First-principles data

compound  space group  case  expt.  theory  remark  result
ordered InP0.875As0.125  R3, no. 146  -1.2% uniaxial strain parallel to [0001]  -  PET-MAD-S 1.6 (machine-learned potential)  -  mean atomic volume 23.9 Å³/atom
YGa2  P6/mmm, no. 191  -1.5% uniaxial strain parallel to [0001]  unstrained YGa2 (P6/mmm): volume 21.05 Å³/atom (diffraction)  DFT (PBEsol)  -  mean atomic volume 20.0 Å³/atom
SnC2O6  C222, no. 21  -  -  DFT (r2SCAN)  -  average electron effective mass 0.66 mₑ
GePb5C5Sn  Cm, no. 8  under biaxial strain of +2% in the (001) plane  -  DFT (PBE)  -  computed energy band gap 0.00 eV
ordered Zr0.5Ti0.5N  R-3m, no. 166  -  -  DFT (LDA)  -  average DOS within approximately ±0.2 eV of the Fermi level 0.375 states/eV per atom; Fermi velocity averaged over the Fermi surface 7.056 10⁵ m/s; E − E(C2/m) -11.85 meV/atom
NiCu2Zn  P4/mmm, no. 123  +1.6% uniaxial strain parallel to [110]  -  DFT (LDA)  -  average DOS within approximately ±0.2 eV of the Fermi level 0.261 states/eV per atom; Fermi velocity averaged over the Fermi surface 6.774 10⁵ m/s; E_strained − E_unstrained 1.705 meV/atom; stress along the uniaxial loading direction (positive for tension) 3.126 GPa
Ge4S2SeTe  Pm  +2% biaxial strain in the (001) plane  -  DFT (LDA)  -  mean atomic volume 22.0 Å³/atom
ordered GaP0.5As0.5  P3m1, no. 156  -  -  DFT (PBE)  -  mean atomic volume 22.2 Å³/atom
Cd4CuGaO6  P2/m, no. 10  at a pressure of 6 GPa  -  WC  -  average DOS within approximately ±0.4 eV of the Fermi level 0.170 states/eV per atom
Re3B  Cmcm, no. 63  -  -  DFT (r2SCAN)  -  average DOS within approximately ±0.2 eV of the Fermi level 0.547 states/eV per atom
CoFe  P-6m2, no. 187  -  -  SevenNet-l3i5 (machine-learned potential)  -  wavenumber of the lowest-lying optical phonon at the Brillouin zone centre (negative if imaginary) 134.2 cm⁻¹
Co2PtNi  Pmmm, no. 47  -  -  LAK  -  magnetic moment 1.26 μB per atom
aluminum(III) oxide  R3m, no. 160  under biaxial strain of -3% in the (0001) plane  unstrained Al2O3 (phase not stated): band gap 8.7 eV (approximate value)  GW (G0W0 from PBE)  -  computed energy band gap 7.00 eV
MoSTe  P3m1  +2.4% biaxial strain in the (0001) plane  -  PBE+D3(BJ)  -  mean atomic volume 21.2 Å³/atom
KCoO2  I-4, no. 82  -  -  PBEsol+U  -  magnetic moment 0.00 μB per atom
YHg  Pm-3m, no. 221  under biaxial strain of -1% in the (001) plane  unstrained YHg (Pm-3m): volume 24.92 Å³/atom (diffraction)  PET-OMat-S (machine-learned potential)  -  mean atomic volume 25.6 Å³/atom
CuAlSSe  R3m, no. 160  -  -  PBEsol+D3(BJ)  -  wavenumber of the lowest-lying optical phonon at the Brillouin zone centre (negative if imaginary) 44.54 cm⁻¹
TiPtS4  P3m1, no. 156  -  -  PBE+D3(BJ)  -  density 5.463 g/cm^3; mean NN distance 2.403 Å; lattice constant a 3.468 Å; unit-cell edge length c 10.83 Å; avg. NN distance at the Ti site (6 neighbors) 2.435 Å
ScYO3  R32, no. 155  -  -  DFT (r2SCAN)  -  mean atomic volume 13.1 Å³/atom
Sc2InN3  P-3m1, no. 164  -  -  DFT (LDA)  doubtful: it includes the strain energy of another functional's geometry  enthalpy of formation -1.54 eV/atom
SnGeS2  -  sheet, -0.75% uniaxial strain in its plane, at right angles to a shortest lattice vector  -  DFT (LDA)  -  ionization potential 5.10 eV
PdPtSi  P-62m, no. 189  -  -  LAK  doubtful: it includes the strain energy of another functional's geometry  enthalpy of formation -0.65 eV/atom
ordered SnSe1.25S0.75  Cm, no. 8  -  -  LAK  doubtful  reciprocal of the direction-averaged inverse hole effective mass 0.709 mₑ
face-centered cubic iridium  -  at a pressure of 3 GPa  Ir (Fm-3m) at ambient pressure: volume 14.15 Å³/atom (diffraction)  RPBE  -  mean atomic volume 14.5 Å³/atom
In2AlN3  P3m1  -2% biaxial strain in the (0001) plane  -  DFT (PBE)  doubtful: the gap is so narrow that the bands may be inverted  average electron effective mass 0.06 mₑ
MoTiS4  Cmmm  on the lattice of MoZrS4  -  DFT (PBEsol)  -  average DOS within approximately ±0.2 eV of the Fermi level 0.778 states/eV per atom
wurtzite CdTe  P63mc  -  CdTe (P63mc): band gap 1.47 eV (film, UV-Vis absorption)  DFT (PBEsol)  -  computed minimum vertical band gap 0.715 eV
Cd2SSe  P-6m2  -  -  hybrid DFT (HSE06)  -  computed energy band gap 0.67 eV
TaSbSe5  I4mm, no. 107  at a pressure of 20 GPa  -  DFT (PBEsol)  -  average DOS within approximately ±0.2 eV of the Fermi level 0.556 states/eV per atom
WTiO4  P21/c  -  -  DFT (PBE)  -  average DOS within approximately ±0.4 eV of the Fermi level 0.555 states/eV per atom
Cd3PBi  P3m1  at 2 GPa  -  DFT (PBEsol)  -  mean atomic volume 23.6 Å³/atom
B4P2AsSb  R3m, no. 160  -  -  GFN1-xTB (tight binding)  -  bulk modulus B0 149 GPa